First-principles data

HSE06@PBE predicts that the (010) surface of Ga3AlN4 in Cm (7.9 Å film) has a calculated E$_g$ of 3.34 eV. Experimentally, Al0.25Ga0.75N (alloy, amorphous) has an optical gap of 4.1 eV (film, from transmission cutoff near 300 nm, UV-visible transmission). DFT-LDA gives the (100) surface plane of tetragonal ordered Zr$_{0.5}$Ti$_{0.5}$O$_2$ in I$\bar{4}$m2 (7.8 Å thick) a calculated E$_g$ of 2.81 eV. When bulk Zr0.5Ti0.5O2 (alloy, Pbcn) is measured, the band gap is 3.65 eV (diffuse reflectance at room temperature). PBE+D3(BJ) gives monoclinic ZrI$_4$ in P2/c a calculated E$_g$ of 1.72 eV. GGA-PBEsol gives trigonal K$_3$NaTeSeO$_8$ in P3m1 a calculated E$_g$ of 2.83 eV.